DFT results

rhombohedral PdNi$_2$Sn$_4$ (R$\bar{3}$m, #166) by TASK => theoretical bandgap energy 0.0 eV
tetragonal GeS2 (I-42d) by PET-OMat-S (machine-learned potential) => V/N 26 Å^3/atom; vs measured: volume 22.88 Å³/atom (diffraction)
orthorhombic Pb$_4$Se$_2$STe (Cmmm, #65) by B3LYP => V/N 32 Å^3/atom
trigonal Sr$_2$PbS$_3$ (P$\bar{3}$m1, #164) by DFT-PBEsol => electron effective mass m* 0.31 mₑ
Zn2SSe (P-4m2), at 1.5 GPa by DFT-PBEsol (remark: doubtful: the pseudopotential, basis or grid may have caused an error) => min. optical phonon freq. at Γ (imag. as negative) 50.55 cm^-1
Al2Ge2O7 (C2/m) by DFT (LDA) => electron effective mass m* 0.35 mₑ
orthorhombic Pd$_5$In (Cmmm, #65) by PET-OMat-S (machine-learned potential) => min. optical phonon freq. at Γ (imag. as negative) 114.0 cm^-1
tetragonal RbMgH$_2$F (P4/mmm, #123) by r²SCAN+D4 => V/N 14 Å^3/atom
epsilon1-Cu3Ge (Pmmn), +1.5% biaxial strain in the (001) plane by PET-OMat-S (machine-learned potential) => E$_{strain}$ 2.699 meV/atom, ⟨σ$_∥$⟩ (tension positive) 2.246 GPa
orthorhombic TaNi$_5$ (Cmmm, #65), under biaxial strain of -2.25% in the (001) plane by HISS => theoretical bandgap energy 0.0 eV
rhombohedral Ga$_2$Sc$_2$AlN$_5$ (R3m, #160), external pressure of 6 GPa by DFT-PBEsol (remark: without LO-TO splitting) => highest-frequency Γ mode without LO–TO splitting 731 cm^-1
tetragonal LuAgO (P4/nmm, #129) by DFT-PBEsol => DOS within ~0.2 eV of E$_F$ 0.178 states/eV per atom
orthorhombic TeSeO$_4$ (Pmc2$_1$, #26) by HSE06+D3(BJ) => formation energy -0.8 eV per atom
monoclinic Rb$_4$HCl$_2$Br (P2/m, #10), uniaxial [100] strain of -1% by PET-OMAD-S (machine-learned potential) => V/N 35 Å^3/atom
hexagonal Mg$_2$CoAl$_3$ (P6$_3$/mmc, #194) by DFT (LDA) (remark: doubtful: it includes the strain energy of another functional's geometry) => formation energy -0.2 eV per atom
VSe (P63/mmc), -1% uniaxial strain along [0001] by DFT-PBEsol (remark: not the ground state) => DOS within ~0.2 eV of E$_F$ 0.917 states/eV per atom, average v$_F$ 2.260 10⁵ m/s, spin polarization near the Fermi level 40.92 %, max. atomic spin moment m$_s$ 1.809 Bohr magnetons, E$_{strain}$ 0.189 meV/atom, longitudinal stress in uniaxial tension (+) or compression (−) -0.769 GPa